Computed values

[r²SCAN+U] FePdCl₆ [#5]: largest site-resolved magnetic moment = 4.03 Bohr magnetons, μ_0M_s = 0.00 T, energy advantage of parallel spin alignment over the best alternative arrangement = -4 meV per magnetic atom
[r2SCAN] VRe₃C [#194]: ρ_calc = 16.49 g/cm³, E_hull (compound itself excluded from the hull) = 76 meV per atom, energy of cohesion = 7.16 eV atom⁻¹, electronic DOS g(EF) = 0.68 per eV per atom
[r2SCAN] NiSeO₄ [#63]: largest site-resolved magnetic moment = 1.66 Bohr magnetons, μ_0M_s = 0.00 T, energy advantage of parallel spin alignment over the best alternative arrangement = -21 meV per magnetic atom
[r²SCAN+U+rVV10] MgMnCl4 [R-3m]: enthalpy of formation = -1.89 eV atom⁻¹
[r²SCAN+rVV10] Mn₂O₃ [#60]: largest site-resolved magnetic moment = 3.20 Bohr magnetons, μ_0M_s = 0.00 T, energy advantage of parallel spin alignment over the best alternative arrangement = -47 meV per magnetic atom [experiment: Mn2O3 (Pbca): ordered moment = 3.1 μB (for Mn, 2 K, neutron powder diffraction)]
[r²SCAN+rVV10] TlRaO₂Br [#99]: ρ_calc = 7.25 g/cm³, E_hull (compound itself excluded from the hull) = 160 meV per atom, energy of cohesion = 3.85 eV atom⁻¹, electronic DOS g(EF) = 0.09 per eV per atom
[PBE] Re2MnB3 [Cmcm], no spin: ρ_calc = 13.43 g/cm³, energy of cohesion = 6.62 eV atom⁻¹, electronic DOS g(EF) = 0.76 per eV per atom
[HSE06] Hf4Ta2O13 [Ima2]: calculated direct gap Eg^dir = 4.40 eV, ρ_calc = 10.60 g/cm³, E_hull (compound itself excluded from the hull) = 24 meV per atom